First-principles data

1. monoclinic PbNd2Si2Se8 (space group Cc, no. 9): HSE06 (remark: 4f levels left out) calculated minimum direct band gap 2.63 eV, calculated E<sub>gap</sub> with SO coupling 2.21 eV
2. Zr<sub>3</sub>GeO<sub>8</sub> (space group P-43m): r2SCAN calculated minimum direct band gap 4.56 eV
3. LiNO3 (space group R-3c): r²SCANh calculated minimum direct band gap 5.17 eV, crystal density 2.44 g cm⁻³, ΔE vs. competing phases -264 meV/atom; vs observed: density 2.4 g/cm³ (298 K)
4. Na<sub>2</sub>Sn<sub>3</sub>O<sub>7</sub> (space group Pnma): HSE06 calculated minimum direct band gap 3.70 eV, calculated E<sub>gap</sub> with SO coupling 3.71 eV, crystal density 5.57 g cm⁻³, ΔE vs. competing phases 36 meV/atom
5. barium tetragermanate (space group P321): HSE06 calculated minimum direct band gap 5.22 eV, crystal density 5.08 g cm⁻³, ΔE vs. competing phases -44 meV/atom; vs observed: BaGe4O9 (hexagonal): density 5.09 g/cm³
6. Ba<sub>4</sub>Nb<sub>2</sub>O<sub>9</sub> (space group P321): HSE06 calculated minimum direct band gap 5.33 eV, calculated E<sub>gap</sub> with SO coupling 5.25 eV, crystal density 5.66 g cm⁻³, ΔE vs. competing phases -43 meV/atom
7. MgCd2Te3 (space group Cc): HSE06 calculated minimum direct band gap 2.15 eV
8. Cd<sub>2</sub>ZnS<sub>3</sub> (space group Cmc2<sub>1</sub>): HSE06 calculated minimum direct band gap 2.54 eV, calculated E<sub>gap</sub> with SO coupling 2.52 eV
9. Bi2O2(TeO3) (space group Aem2): HSE06 calculated minimum direct band gap 3.36 eV, calculated E<sub>gap</sub> with SO coupling 3.25 eV; vs observed: band gap 3.21 eV
10. TlCaPO4·6H2O (space group Pmn21): r²SCAN+rVV10 calculated minimum direct band gap 4.97 eV
11. Ti3Sn7O20 (space group Cmmm): HSE06 calculated minimum direct band gap 3.70 eV
12. Ag<sub>2</sub>AsS<sub>2</sub> (space group Pc): HSE06 calculated minimum direct band gap 1.38 eV
13. Zn2AlO2N (space group Cmc21): HSEsol calculated minimum direct band gap 3.30 eV, crystal density 5.10 g cm⁻³, ΔE vs. competing phases 21 meV/atom
14. KScGe<sub>2</sub>O<sub>6</sub> (space group C2/c): HSE06 calculated minimum direct band gap 5.70 eV, calculated E<sub>gap</sub> with SO coupling 5.62 eV, crystal density 4.08 g cm⁻³, ΔE vs. competing phases -14 meV/atom
15. erbium orthoborate (space group C2/c): r²SCANh (remark: 4f levels left out) calculated minimum direct band gap 7.20 eV
16. DyMnO3 (space group Pnma): r²SCAN+U (remark: 4f levels left out) calculated minimum direct band gap 0.53 eV